Computed values

* CsPbIrH6 (P3m1), neutral point defect Va_{Pb}, periodic cell with 72 atoms: HSE06 computed widest band gap in the vicinity of the Fermi level 1.666 eV, computed HOMO-LUMO gap 0.300 eV
* Mg2YAg (F-43m): SevenNet-0 (machine-learned potential) B0 48 GPa
* Cu2ZnSnS4 (I-4), Hf substituting for Zn, 1 in 5: DSH computed HOMO-LUMO gap 0.099 eV
* Cu2HgSiTe4 (Pmn21): PBEsol formation energy from the elements -0.05 eV atom⁻¹
* HfZrN2 (P321): v2-sregTM density of states N(E) averaged over approximately EF ± 0.4 eV 0.541 states/eV per atom
* Y8CoAgAu (Cm): PBEsol average volume per atom 25.3 A^3/atom
* HfZrCN (P3m1), neutral point defect Va_{Zr} (next to 3 C and 3 N), periodic cell with 32 atoms: r2SCAN mean outward displacement of first-shell atoms from the defect site 0.101 Å, max. displacement of host atoms 0.112 Å
* BeCdSn2As4 (I-42m): PBEsol average volume per atom 24.6 A^3/atom
* Ca3MgO4 (Pmmm): HISS computed widest band gap in the vicinity of the Fermi level 6.520 eV, computed HOMO-LUMO gap 6.520 eV
* Hf3Zn3N (Fd-3m), point defect Al_{Zn} (12-fold site), sublattice concentration 1/12: OFR2 density of states N(E) averaged over approximately EF ± 0.4 eV 0.567 states/eV per atom
* Hg3Zn3SeTe5 (Pm), neutral point defect Hg_{Zn} (site 2 of 3), relative to the pure elements, supercell of 24 atoms: r2SCAN defect formation energy 0.87 eV
* InNiSn (F-43m), point defect Cu_{Ni}, sublattice concentration 1/8: r2SCAN substitutional energy 0.54 eV
* BaRuIrGe2 (I-4m2), neutral point defect Va_{Ru}, periodic cell with 25 atoms: HSE06 density of states N(E) averaged over approximately EF ± 0.4 eV 0.336 states/eV per atom
* Sc6Ru5Fe (C2/m), point defect Os_{Ru} (site 1 of 3), sublattice concentration 1/10: r2SCAN substitutional energy 0.33 eV
* Hf3Ti7Ga3Sb3 (P-62m): optB86b-vdW density of states N(E) averaged over approximately EF ± 0.4 eV 0.785 states/eV per atom
* AgAlS2 (P3m1): TPSS computed band gap 1.87 eV [expt.: AgAlS2 (I-42d): band gap 3.19 eV (the energy of the direct band-edge exciton, at 300 K, by thermoreflectance spectroscopy, on a single crystal)]
* Mg3Y3PtPd2 (P-62m), (10-10) facet, film thickness 19.0 Å: MS-PBEl computed band gap 0.00 eV
* Hf7Nb12Mo2W7C21 (P1), dopant pair: middle: r2SCAN (remark: doubtful: the cells may differ in a second way, such as a distortion that only some of them made, so their differences needn't come from the stated change) defect pairing energy (negative when pairing is favourable) 0.944 eV
* Mg2AgGa8 (P4/mmm), neutral Ga-on-Mg antisite, 33-atom cell: r2SCAN density of states N(E) averaged over approximately EF ± 0.4 eV 0.350 states/eV per atom
* RuPSe (P21/c): r2SCAN average volume per atom 16.4 A^3/atom
* Cu6InO8 (Fm-3m), point defect Pb_{In}, sublattice concentration 1/4: r2SCAN density of states N(E) averaged over approximately EF ± 0.4 eV 0.429 states/eV per atom
* Na3BiO4 (P2/c), (0 1 0) facet, film thickness 13.4 Å: LDA IP 5.06 eV
* InAu2Bi (Pmmn), neutral point defect Au_{Bi}, relative to the pure elements, supercell of 32 atoms: PBEsol defect formation energy 0.64 eV
* Hf7TaC6N2 (Cm), neutral point defect Va_{Hf} (site 1 of 7), relative to the pure elements, supercell of 48 atoms: HSE06 (remark: doubtful: it includes the strain energy of another functional's geometry) defect formation energy 6.21 eV
* Ba6Sr8Ca (R-3): PET-OMAD-S (machine-learned potential) elastic constant C44 3.60 GPa, ν_VRH 0.297, polycrystalline longitudinal sound velocity 2.244 km/s, transverse wave speed cT in a polycrystalline solid 1.205 km/s, Debye temperature (elastic) 105.5 K
* RhPt (R-3m), (10-11) surface, 7.0 Å film: HSE06 density of states N(E) averaged over approximately EF ± 0.2 eV 0.981 states/eV per atom
* HfZr3Sn2N2 (P3m1), neutral point defect Va_{N} (next to 3 Hf and 3 Zr), periodic cell with 32 atoms: PBEsol density of states N(E) averaged over approximately EF ± 0.4 eV 0.502 states/eV per atom
* Ge3Cl8 (P21/c): HSE06 electron effective mass m* 1.20 m_e
* Ba2Pt3PdGe4 (P-4m2), neutral point defect Va_{Ge} (site 3 of 3), periodic cell with 30 atoms: r2SCAN mean outward displacement of first-shell atoms from the defect site 0.361 Å, max. displacement of host atoms 0.409 Å
* WPt6Au (P4/mmm), neutral point defect Va_{Pt} (next to 4 Au and 8 Pt), periodic cell with 32 atoms: r2SCAN mean outward displacement of first-shell atoms from the defect site -0.040 Å, max. displacement of host atoms 0.140 Å
* FePt4Pd (P4/mmm): PBEsol density of states N(E) averaged over approximately EF ± 0.2 eV 1.314 states/eV per atom, degree of spin polarisation around EF 5.05 %, Hill-averaged shear modulus GH 80.81 GPa, VRH-averaged elastic modulus E 218.9 GPa, elastic constant C11 433.8 GPa, elastic constant C12 138.1 GPa
* In4AgAu3As8 (P-1): PBEsol density of states N(E) averaged over approximately EF ± 0.4 eV 0.255 states/eV per atom, enthalpy of mixing ΔH_mix from the C2/m end members InAuAs2 and InAgAs2 -0.921 meV per atom